[rVV10] MnTiO3-I: average volume per atom = 11.0 Å³/atom [measured: volume = 10.89 Å³/atom (diffraction)]